First-principles data

r²SCAN predicts that InIrLa4 (C2/c) has a volume of 32 Å3/atom.

r²SCAN gives K2Hg(SO4)2 (R-3m) a volume of 13 Å3/atom.

r²SCAN predicts that Mg4Ni3Pd (R-3m) has a volume of 14 Å3/atom.

r2SCAN+rVV10 predicts that I2La4SSi (P2/m) has a volume of 31 Å3/atom.

r²SCAN predicts that Y6AgAl5 (Cmmm) has a volume of 24 Å3/atom.

r²SCAN predicts that CoFe2Y (R-3m) has a volume of 15 Å3/atom.

r2SCAN+rVV10 predicts that RbPuTeCl2 (Cmcm) has a volume of 34 Å3/atom.

r²SCAN predicts that AuBaPRh (P4/nmm) has a volume of 23 Å3/atom.

r²SCAN gives Ni12VZn3 (P4/mmm) a volume of 11 Å3/atom.

r2SCAN+rVV10 gives C16H14N2O4 (P-1) a volume of 9 Å3/atom. Measurements on it find a volume of 9.72 Å³/atom (173 K, diffraction).

r²SCAN predicts that ScZr5In2 (Pbam) has a volume of 22 Å3/atom.

r2SCAN+rVV10 gives SbSc5Te4 (Immm) a volume of 25 Å3/atom.

r²SCAN gives CrGe2Hf (Pbam) a volume of 16 Å3/atom.

r²SCAN gives Ba6Rh5O15 (R32) a volume of 15 Å3/atom.

r2SCAN+rVV10 predicts that La6MnSb15 (Imm2) has a volume of 30 Å3/atom.

r²SCAN gives Cr5SiV6 (Immm) a volume of 13 Å3/atom.

r²SCAN gives Au5Cu5Zn2 (C2/m) a volume of 14 Å3/atom.

r²SCAN gives Al2CoFe2PtTi2 (P-4m2) a volume of 13 Å3/atom.

r2SCAN+rVV10 gives I6In2KSm (R3) a volume of 45 Å3/atom.

r²SCAN predicts that BaSr3Mg8 (P3m1) has a volume of 32 Å3/atom.

r²SCAN predicts that Ti2Co3Ge (P63/mmc) has a volume of 12 Å3/atom.

r²SCAN gives BaMg3Zn (P21/m) a volume of 28 Å3/atom.

r²SCAN gives Ag2Pt2S6U (C2/m) a volume of 21 Å3/atom.

r2SCAN+rVV10 gives Al2Br8Rb (C2/m) a volume of 34 Å3/atom.